Computed values

[r²SCAN] ZrNb3N4 (P-6m2), neutral Nb vacancy (site 1 of 2), 32-atom cell: mean outward relaxation of the nearest neighbours around the defect = 0.068 Å, largest host-atom relaxation distance = 0.087 Å
[GGA-PBEsol] rhombohedral SnGe₁₁ (R3): N(E) within ~0.4 eV of E_F = 0.083 states/eV per atom
[WC] orthorhombic ZrRhPdNi (Pmmm): N(E) within ~0.4 eV of E_F = 0.813 states/eV per atom, DOS spin polarization near E_F = -11.62 %, largest on-site spin moment = 0.186 μB
[r2SCAN+SOC] tetragonal WPd₂Ag (P4/mmm), neutral Ag-on-Pd antisite defect (AgPd), 32-atom host supercell: N(E) within ~0.4 eV of E_F = 0.513 states/eV per atom
[SCAN+rVV10] tetragonal BaMgBiF (P4/nmm), Fe-on-Mg substitution (FeMg), 1 of 8 replaced: calculated largest E_g near the Fermi energy = 0.507 eV, calculated energy separation between the highest filled and lowest empty states = 0.507 eV; vs experiment: undoped BaMgBiF (LaOAgS-type (1111) tetragonal, P4/nmm): band gap = 0.9 eV (powder, diffuse reflectance)
[r²SCAN] triclinic ScAgH₄Cr₂O₁₀ (P-1), neutral H interstitial (Hᵢ), 36-atom host supercell: largest host-atom relaxation distance = 0.360 Å
[r2SCAN+rVV10] monoclinic HfZrPtSe₆ (Cm), Cr-on-Pt substitution (CrPt), with 16.7% chromium (remark: doubtful: the moment doesn't fit the electron count, so bands are partly filled on this k-mesh): calculated largest E_g near the Fermi energy = 0.723 eV, calculated energy separation between the highest filled and lowest empty states = 0.000 eV
[PET-OMat-S (machine-learned potential)] tetragonal Sc₂FeIn (P4/mmm): volume = 18.8 Å^3/atom
[HISS] RhPdAs (P4/nmm), (100) surface, 5.8 Å film: N(E) within ~0.2 eV of E_F = 0.337 states/eV per atom
[HSE06+D3] epsilon-indium monoselenide: lattice parameter a = 4.029 Å, lattice parameter c = 17.12 Å; vs experiment: a = 4.005, c = 16.64 Å (X-ray diffraction)
[HSE03] monoclinic Sc₅ZrN₆ (C2/m): N(E) within ~0.4 eV of E_F = 0.114 states/eV per atom
[DFT-LDA] hexagonal Ti₃VC₂ (P6₃/mmc), neutral N interstitial (Nᵢ), 48-atom cell, chemical potentials of the pure elements (remark: doubtful: it includes the strain energy of another functional's geometry): defect formation enthalpy ΔH_f = -5.18 eV
[HSE] orthorhombic silicon carbide (Amm2), neutral Si-on-C antisite defect (SiC) (next to 1 C), 48-atom host supercell: largest host-atom relaxation distance = 0.314 Å
[vdW-DF2] tetragonal Ca₄PtBiO (I4mm), neutral Ca-on-Bi antisite defect (CaBi), 35-atom cell, chemical potentials of the pure elements (remark: doubtful: it includes the strain energy of another functional's geometry): defect formation enthalpy ΔH_f = 4.89 eV
[HSE] monoclinic SrH₂PbO₂Br₂(010) slab (Cm), 10.1 Å thick film: specific surface energy = 0.38 J/m^2
[B3LYP] Pb12S10TeSe (C2/m) (remark: doubtful: it includes the strain energy of another functional's geometry): mixing energy relative to Pb₆S₅Te and Pb₆S₅Se in the C2/m structure = 1.160 meV/atom
[r²SCAN] tetragonal IrNiSi(001) slab (P4/nmm), 11.9 Å thick film: workfunction = 5.21 eV
[GFN1-xTB (tight binding)] monoclinic NbTi₃O₈ (Cm): N(E) within ~0.4 eV of E_F = 0.515 states/eV per atom
[r²SCAN] rhombohedral CoPd₃(11-20) slab (R-3m), 6.7 Å thick film: workfunction = 4.45 eV
[HSE] trigonal ScTlGeBr₆(11-20) slab (P312), 14.0 Å thick film: specific surface energy = 0.10 J/m^2
[v2-sregTM] tetragonal RbLiCl₂(100) slab (P4/nmm), 7.1 Å thick film: ionization energy = 6.42 eV
[DFT-LDA] orthorhombic YMn₄Si₂ (Cmmm): calculated band gap = 0.00 eV
[r²SCAN] LaN2 (C2/c), (010) surface, 6.1 Å film: N(E) within ~0.2 eV of E_F = 0.466 states/eV per atom
[MGGAC] MgPd4Zn2Ga (P4/mmm), neutral Ga vacancy, 32-atom cell: N(E) within ~0.4 eV of E_F = 0.257 states/eV per atom